| compound | symmetry | experiment | method | remark | result |
|---|---|---|---|---|---|
| CN3NbSc2W | P3m1 | - | DFT (r2SCAN) | - | computed bandgap 0.0 eV |
| BaAlF5 (barium aluminum pentafluoride) | C2/c | - | DFT (r2SCAN) | - | net spin moment 0.0 Bohr magnetons per atom |
| AgScSe2 | C2 | AgScSe2 (orthorhombic, AgErSe2 type, P212121): density 5.33 g/cm³ (X-ray density) | r²SCAN+rVV10 | - | crystallographic density Dx 5.91 g cm⁻³; formation energy ΔEcp relative to the most competing phases 20 meV/atom; crystal binding energy relative to isolated atoms 4.46 eV/atom |
| NbRu2Sc | Fm-3m | - | DFT-PBE | - | volume per atom 16 Å³/atom |
| Ca3Fe8Ge2As6 | Amm2 | - | DFT (r2SCAN) | - | crystallographic density Dx 5.50 g cm⁻³; formation energy ΔEcp relative to the most competing phases 107 meV/atom; crystal binding energy relative to isolated atoms 3.98 eV/atom; density of states at the Fermi level 0.16 per eV per atom |
| GdAsO4 (gadolinium(III) arsenate) | Cmcm | - | r²SCAN+rVV10 | the magnetic order is undecided | net spin moment 0.0 Bohr magnetons per atom |
| TlNiO3 (thallium nickelate) | Pnma | TlNiO3 (P21/c): volume 10.66 Å³/atom (diffraction) | DFT (r2SCAN) | - | volume per atom 11 Å³/atom |
| Ca2FeNbO6 | P21/c | - | DFT-PBE | - | largest local moment 3.76 μ_B; magnetization 0.00 T; ferromagnetic stabilization energy relative to the lowest competing magnetic order -49 meV per magnetic atom |
| half-Heusler BiHoPt | - | - | DFT-PBE | - | formation energy -1.0 eV/atom |
| ThNI | P4/nmm | - | optB88-vdW | - | net spin moment 0.0 Bohr magnetons per atom |
| B2 HfNi | Pm-3m | - | DFT-PBE | - | volume per atom 16 Å³/atom |
| AuBr3Rb | C2/m | - | r²SCAN+rVV10 | - | formation energy -1.0 eV/atom |
| BFeRe2 | Cmcm | - | DFT (r2SCAN) | - | crystallographic density Dx 15.63 g cm⁻³; formation energy ΔEcp relative to the most competing phases 77 meV/atom; crystal binding energy relative to isolated atoms 6.62 eV/atom; density of states at the Fermi level 0.39 per eV per atom |
| PbSe2F10 | P-4m2 | - | DFT (r2SCAN) | - | computed bandgap 5.1 eV |
| NaLaS2 (sodium lanthanum disulfide) | R-3m | - | GW (G0W0@r²SCAN) | - | computed bandgap 3.7 eV |
| beta-Fe2O5P | - | - | DFT-PBE | - | computed bandgap 0.0 eV |
| CsCu3Se3 | Pm-3n | - | r²SCAN+rVV10 | - | net spin moment 0.0 Bohr magnetons per atom |
| K2PdBr4 (dipotassium tetrabromopalladate) | P4/mmm | volume 33.79 Å³/atom (diffraction) | HSEsol | - | volume per atom 33 Å³/atom |
| KCl3 (potassium trichloride) | C2/m | - | DFT (r2SCAN) | - | formation energy -1.2 eV/atom |
| MnNiO4V | Imma | - | DFT (r2SCAN) | - | largest local moment 3.82 μ_B; magnetization 0.63 T; ferromagnetic stabilization energy relative to the lowest competing magnetic order -19.7 meV per magnetic atom |
| GaRh2 | P-62m | - | DFT-PBE | - | volume per atom 15 Å³/atom |
| Ni3Ti2 | I4/mmm | - | DFT (r2SCAN) | - | formation energy -0.4 eV/atom |
| CuF4Mn | P21/c | - | DFT (r2SCAN) | - | largest local moment 4.11 μ_B; magnetization 0.68 T; ferromagnetic stabilization energy relative to the lowest competing magnetic order 6 meV per magnetic atom |
| F4KMo | C2/m | - | DFT (r2SCAN) | - | maximum altermagnetic splitting ΔE_max 0.02 eV; mean altermagnetic spin-splitting energy ⟨ΔE⟩ 0.004 eV; energy gain of the most stable altermagnetic configuration over the lowest non-altermagnetic one 0.0 meV per magnetic atom |